crystal; space group; case; measured; method; remark; formation energy [eV per atom]
Co5Si6; Immm; -; -; r2SCAN; -; -0.34
BaAs2Cl8; C2/m; -; -; LDA; doubtful: it includes the strain energy of another functional's geometry; -1.26
InGaBi2; Amm2; -; -; MACE-MPA-0 (machine-learned potential); -; 0.03
Na3Cu3Zn2NiO6; P31m; -; -; r2SCAN; -; -1.08
UIr2Si2; I4/mmm; -; -; rVV10; doubtful: it includes the strain energy of another functional's geometry; -0.74
GdCoGa2; Cmmm; -; -; MACE-MPA-0 (machine-learned potential); -; -0.55
Hg3Zn2Te5; Cm; -; -; PET-OMat-S (machine-learned potential); -; -0.28
MgPb3Hg2Te6; C2; -; -; r2SCAN; -; -0.34
Li2RuO3; Immm; -; -; BLYP; doubtful: it includes the strain energy of another functional's geometry; -1.67
Mg2La2Pt3; R-3m; -; -; OFR2; doubtful: it includes the strain energy of another functional's geometry; -0.86
PtCoAl; C2/m; -; -; r2SCAN; doubtful: it includes the strain energy of another functional's geometry; -0.64
CaSi2O5; Cmcm; -; CaSi2O5 (P-1): formation enthalpy -2483 kJ/mol (by high-temperature oxide melt calorimetry); MACE-MPA-0+D3(BJ) (machine-learned potential); -; -2.92
C7H4BrNO; P21; -; -; MS1; doubtful: it includes the strain energy of another functional's geometry; -0.01
Cs2MnCl4; I4/mmm; -; Cs2MnCl4 (phase not stated): formation enthalpy -333.8 kcal/mol (298 K, solution calorimetry); r2SCAN; not the ground state; -2.06
AsRhF6; R-3; -; -; PBEsol; -; -1.76
Ca3In2O6; I4/mmm; -; -; LAK; -; -2.46
Ba3SiCl2; Immm; -; -; HSE06; doubtful: it includes the strain energy of another functional's geometry; -1.55
Be2Cd3Se3Te2; R3m; -; -; PET-OMat-S (machine-learned potential); -; -0.48
Fe14AlSn; Cmmm; -; -; r2SCAN; -; 0.01
Hf2Ag5; I4/mmm; -; -; PBEsol; -; -0.04
WRuCu; I4mm; -; -; HSE06; doubtful: it includes the strain energy of another functional's geometry; 0.21
Sr4Sn3O10; I4/mmm; -; -; r2SCAN; -; -2.56
Ta3Si5C8; P3m1; -; -; PBEsol; -; 0.03
NbW4CrN6; P-6m2; ferromagnetic; -; r2SCAN; -; -0.44